Sr₂Zr₇O₁₆ (R3̄, no. 148), neutral interstitial H atom (Hᵢ), 25-atom cell, from the pure elements
functional: PBE
remark: doubtful: it includes the strain energy of another functional's geometry
formation energy: 2.0 eV

ZrNiSi₂ (Pmn2₁, no. 31), (100) face, 5.8 Å film
functional: PBEsol
work function: 4.2 eV

Nb₅S₈ (C2/m, no. 12)
functional: PBE+D3(BJ)
density of states within about 0.4 eV of the Fermi level: 0.416 states/eV per atom

Pt₂SeTe₃ (Cm, no. 8)
functional: PBEsol
lattice constant a: 12.23 Å
lattice constant b: 3.975 Å
lattice constant c: 6.875 Å
density: 10.23 g/cm³
mean distance to the nearest neighbour: 2.625 Å
β of the conventional cell: 124.2 °

Al₂PAs (Pm, no. 6), Se replacing As (SeAs) (site 2 of 3), 1 in 6
functional: HSE06
remark: doubtful
net spin moment of the cell: 0.000 μB
largest spin moment on one atom: 0.000 μB

Hf₂SSe₂Te (Pm, no. 6), free-standing 2D crystal, 1 layer
functional: MACE-MPA-0 (machine-learned potential)
remark: doubtful: it includes the strain energy of another functional's geometry
formation energy: -1.3 eV/atom

IrAsI (P3m1, no. 156), free-standing 2D crystal, 4 layers
functional: PBE
computed band gap: 0.0 eV

GeSb2SeTe3, neutral Te vacancy (next to 3 Ge) in a sheet, 28-atom cell
functional: PBEsol
remark: doubtful
work function: 4.0 eV

PbSi₂N₄ (I4̄2d, no. 122), Sb replacing Pb (SbPb), 1 in 4
functional: PBE
lattice constant a: 6.919 Å
lattice constant c: 7.027 Å
mean distance from the doped site to its 4 nearest neighbours: 2.011 Å
change in volume per atom: -0.269 %

Ga₅P₂As₃ (R3m, no. 160), (112̄0) face, 4.0 Å film
functional: PBE
ionization energy: 5.4 eV

WMo₂ (P3̄m1, no. 164), Zr replacing W (ZrW), 25% Zr
functional: r2SCAN
lattice constant a: 4.500 Å
lattice constant c: 2.764 Å
mean distance from the doped site to its 8 nearest neighbours: 2.794 Å
change in volume per atom: 2.383 %

Cd₃ZnS₂Te₂ (Cmm2, no. 35), neutral Cd vacancy (VCd) (site 1 of 2), 32-atom cell, from the pure elements
functional: r2SCAN
formation energy: 2.7 eV

corundum-type In₂O₃ (R3̄c, no. 167), (0001) face, 7.3 Å film
functional: revPBE
ionization energy: 6.6 eV
measured: In2O3 (Ia-3): ionisation energy 8.15 eV

half-Heusler YPtSb, (110) face, 6.9 Å film
functional: r2SCAN
surface energy: 1.2 J/m2

Al2Cu (Immm), (001) surface, 8.3 Å film
functional: PBE
remark: doubtful: it includes the strain energy of another functional's geometry
surface energy: 0.9 J/m2

Ag2PdO2 (Immm), (010) surface, 9.1 Å film
functional: LDA
work function: 5.4 eV

skutterudite LaRu₄P₁₂, Ni replacing Ru (NiRu), 1 in 8
functional: PBEsol
density of states within about 0.4 eV of the Fermi level: 0.137 states/eV per atom

InGaO₃ (R3̄, no. 148), (0001) face, 4.7 Å film
functional: PBE+D3
ionization energy: 5.3 eV

SnSiO4 (P-421m), neutral Si vacancy, 24-atom cell, from the pure elements
functional: LDA
formation energy: 14.6 eV

KCu₄S₃ (P4/mmm, no. 123)
functional: PBEsol
lattice constant a: 3.805 Å
lattice constant c: 9.154 Å
measured: a = 3.899 Å

4H-SiC (P6₃mc, no. 186), (101̄0) face, 8.0 Å film, hydrogen-capped
functional: PBE
computed band gap: 2.8 eV
measured: bulk SiC (4H, P63mc): band gap 3.2 eV (300 K)

Sr₂SnS₄ (Ama2, no. 40), Pb replacing Sn (PbSn), 1 in 4
functional: r2SCAN
lattice constant a: 10.08 Å
lattice constant b: 10.44 Å
lattice constant c: 7.309 Å
mean distance from the doped site to its 4 nearest neighbours: 2.502 Å
change in volume per atom: 0.438 %

Ni₂GeSi (P2₁/m, no. 11), (010) face, 6.8 Å film
functional: optB86b-vdW
computed band gap: 0.0 eV

BiSbTe₃ (R3m, no. 160), free-standing 2D crystal, 3 layers
functional: PBE+D3(BJ)
remark: doubtful
ionization energy: 4.8 eV

Nb₈As₃P₅ (Cm, no. 8)
functional: PBE
density of states within about 0.4 eV of the Fermi level: 0.286 states/eV per atom

niningerite (MgS), (001) face, 15.5 Å film
functional: SCAN
ionization energy: 5.8 eV

wurtzite AlP
functional: LDA
volume: 20 Å³/atom

HfZrSiGeO₈ (I4̄m2, no. 119)
functional: LDA
volume: 11 Å³/atom

HfZnGa (P6̄2m, no. 189)
functional: LDA
remark: doubtful: it includes the strain energy of another functional's geometry
formation energy: -0.3 eV/atom

Ge₄S₂SeTe (Pm, no. 6)
functional: r2SCAN+rVV10
mean electron effective mass: 0.42 m_e

SnSi₃Ge₄ (Amm2, no. 38)
functional: MACE-MPA-0 (machine-learned potential)
volume: 23 Å³/atom

Cr3B4 (Immm), (100) surface, 7.3 Å film
functional: r2SCAN+rVV10
remark: doubtful
density of states within about 0.2 eV of the Fermi level: 0.695 states/eV per atom